PBE run on scheelite zirconium germanate finished: energy of formation = -2.51 eV per atom
r2SCAN0 run on CsCl-type CsBr (space group Pm-3m), on the r2SCAN+rVV10 structure finished: calculated band gap = 6.93 eV [measured: band gap 7.3 eV (CsCl type, mostly low-temperature values)]
r²SCAN run on D022 VPt3 (space group I4/mmm) finished: lattice constant a = 3.860 Å, lattice constant c = 7.914 Å [measured: a = 3.86 Å (TiAl3 type (DO22))]
optB86b-vdW, under hydrostatic pressure run on tetragonal barium molybdate finished: bulk modulus = 63 GPa [measured: bulk modulus 56 GPa (scheelite, high-pressure synchrotron powder X-ray diffraction)]
RPBE run on rhombohedral CsGeCl3 (space group R3m) (remark: it relaxed far from the starting structure) finished: calculated band gap = 3.31 eV
mBJ run on Bi2I4O13 (space group P2_12_12_1, #19), r2SCAN-optimized structure finished: calculated band gap = 4.20 eV
vdW-DF3-opt2 run on K2Hg(CN)4 (space group Fd-3m) finished: energy of formation = 0.02 eV per atom [measured: formation enthalpy -32.2 kJ/mol, or -0.0303 eV/atom]
LAK run on tin selenohypodiphosphate (Sn2P2Se6) (space group P2_1/c, #14) (remark: it relaxed far from the starting structure) finished: volume = 29.2 Å³ per atom [measured: volume 25.25 Å³/atom (diffraction)]
AM05 run on wurtz-stannite MgCu2SiS4 finished: calculated least direct gap = 1.81 eV [measured: band gap 3.2 eV (powder, UV/Vis/NIR diffuse reflectance)]
rVV10 run on vanadium(III) oxychloride (VOCl) (space group Pmmn, #59) finished: volume = 16.4 Å³ per atom [measured: volume 16.44 Å³/atom (diffraction)]
vdW-DF-cx run on ZnYCsSe3 (space group Cmcm, #63) finished: energy of formation = -1.46 eV per atom
CAM-B3LYP run on Na2In2GeSe6 (space group Cc), on the r2SCAN+rVV10 structure finished: calculated band gap = 5.01 eV [measured: band gap 2.47 eV (monoclinic)]
HSE06 run on celestine (strontium sulfate) finished: electronic permittivity = 2.58
r2SCAN+rVV10 run on RhGd (space group Pm-3m, #221) finished: spin moment of Gd = 7.08 μB, spin moment of Rh = 0.34 μB
PBE0 run on pyrite-type RhSe2 (space group Pa-3) finished: energy of formation = -0.52 eV per atom
G0W0 and the Bethe-Salpeter equation, for the lowest exciton, which may be dark or indirect run on B2 cesium chloride, structure from r2SCAN with the rVV10 vdW correction finished: calculated optical gap = 7.60 eV [measured: band gap 8.3 eV (CsCl type, mostly low-temperature values)]